Computed values

Compound & Space group & System & expt. & Functional & Atomic volume [Å3/atom] \\
\hline
LaYAg$_{2}$ & Fm-3m, #225 & - & - & r²SCAN & 26 \\
Ir$_{4}$Sb$_{3}$AsSe$_{4}$ & R3, #146 & - & - & N12 & 19 \\
Ge$_{2}$MgS$_{2}$Te & P3m1, #156 & - & - & PBEsol & 21 \\
ordered Rb$_{0.5}$Na$_{0.5}$IO$_{3}$ & Pm, #6 & - & - & HSE06 & 19 \\
Sc$_{6}$Bi$_{2}$PS$_{3}$ & C2/m, #12 & - & - & OFR2 & 20 \\
KNaIn2Si2 & P4mm & - & - & r²SCAN & 27 \\
A15 Nb$_{3}$Sn & Pm-3n, #223 & +2% [111] uniaxial strain & unstrained Nb3Sn (Pm-3n): volume 18.42 Å³/atom (diffraction) & r²SCAN & 19 \\
SnGe$_{4}$C & I-4m2, #119 & - & - & PBEsol & 20 \\
Cu$_{2}$GeS$_{2}$Se & Imm2, #44 & biaxially strained by -1% in the (001) plane & - & HSE06 & 20 \\
ordered GeS$_{0.2}$Se$_{0.4}$Te$_{0.4}$ & R3m, #160 & - & - & PBEsol & 23 \\
KVBr$_{6}$ & C2/m, #12 & - & - & N12 & 36 \\
YMoN$_{3}$ & Cmcm, #63 & - & - & r²SCAN & 14 \\